Simulation summary

Compound; Symmetry; System; Method; Magnetic moment [μB/atom]; measured
tetragonal zirconium iron arsenide ZrFe4As2; P42/mnm, No. 136; -; DFT-PBE; 1.0; -
orthorhombic Fe3Ga3N4Cl4; Imm2, No. 44; +1.6% (001) biaxial strain; DFT-PBEsol; 0.8; -
MnRu3; P4/mmm; on the lattice of MnFe3; DFT-PBEsol; 0.6; -
WTiV2O8; P2/m; -3% uniaxial strain along [001]; DFT-PBE; 0.3; -
CuSn3O4; Fmm2; -; PBE+D3(BJ); 0.0; -
trigonal intermetallic CuCo; P-3m1, No. 164; -; PW91; 0.0; -
monoclinic hafnium titanium vanadium oxide Hf2TiVO8; Pm, No. 6; (010) in-plane biaxial strain of +2.25%, no out-of-plane cell relaxation; DFT-PBEsol; 0.1; -
monoclinic V2PAsS6; Cm, No. 8; -; DFT-r2SCAN; 0.4; -
orthorhombic manganese cobalt phosphide MnCoP; Pnma, No. 62; -1.5% (100) biaxial strain; DFT-PBEsol; 1.0; unstrained MnCoP (Pnma): saturation moment per atom = 1.01 μB (powder, magnetization)
orthorhombic ordered GdGa0.5Al2.5; Cmcm, No. 63; -; PBE+U; 1.8; -
rhombohedral Sb2FeGaO6; R3, No. 146; -1.5% (0001) biaxial strain; DFT-PBE; 0.5; -
monoclinic potassium copper nickel fluoride KCu2NiF7; C2/c, No. 15; -; DFT-r2SCAN; 0.0; -